r2SCAN meta-GGA predicts that Mg6Pd4ZnCdSi4 [Cm] has a density ρ of 5.306 g/cc, a mean nearest-neighbor separation of 2.615 angstrom, a lattice constant a of 18.60 angstrom, a cell parameter along the b axis of 4.264 angstrom, a lattice constant c of 7.409 angstrom and a lattice angle β of the conventional cell of 113.4 deg.

DFT (PBEsol) gives NiPtF6 [R-3] a density ρ of 6.405 g/cc, a mean nearest-neighbor separation of 1.957 angstrom, a lattice constant a of 4.936 angstrom, a lattice constant c of 13.55 angstrom and a mean distance d_avg of the 6 nearest atoms from the Ni site of 1.966 angstrom. In the lab, NiPtF6 (R-3) shows a density of 6.35 g/cm³ (LiSbF6 type, powder) and a = 5.005 Å (X-ray diffraction).

r2SCAN meta-GGA gives Hf4 Ir3 Mo1 [I4/mmm] a density ρ of 16.53 g/cc, a mean nearest-neighbor separation of 2.823 angstrom, a lattice constant a of 4.656 angstrom, a lattice constant c of 12.85 angstrom and a mean distance d_avg of the 8 nearest atoms from the Hf site of 2.828 angstrom.

r2SCAN meta-GGA gives Al4 Co1 Ru2 [P4/mmm] a density ρ of 6.230 g/cc, a mean nearest-neighbor separation of 2.517 angstrom, a lattice constant a of 4.126 angstrom, a lattice constant c of 5.778 angstrom and a mean distance d_avg of the 8 nearest atoms from the Ru site of 2.518 angstrom.

r2SCAN meta-GGA gives S1 Ti1 Zr3 [Pm-3m] a density ρ of 5.278 g/cc, a mean nearest-neighbor separation of 2.604 angstrom, a lattice constant a of 4.809 angstrom and a mean distance d_avg of the 6 nearest atoms from the S site of 2.405 angstrom.

r2SCAN meta-GGA predicts that Fe3 O5 Sr2 [Cmmm] (spins alternating (001) planes) has a density ρ of 5.083 g/cc and a mean nearest-neighbor separation of 2.101 angstrom.

DFT (PBEsol) predicts that CoCu2O3 [Cmmm] (remark: not the ground state) has a density ρ of 6.644 g/cc, a mean nearest-neighbor separation of 1.934 angstrom, a lattice constant a of 3.915 angstrom, a cell parameter along the b axis of 10.83 angstrom, a lattice constant c of 2.758 angstrom and a mean distance d_avg of the 8 nearest atoms from the Co site of 2.251 angstrom.

r2SCAN meta-GGA predicts that Cu8 Li1 [I4/mmm] has a density ρ of 8.286 g/cc, a mean nearest-neighbor separation of 2.520 angstrom, a lattice constant a of 7.579 angstrom, a lattice constant c of 3.595 angstrom and a mean distance d_avg of the 12 nearest atoms from the Li site of 2.538 angstrom.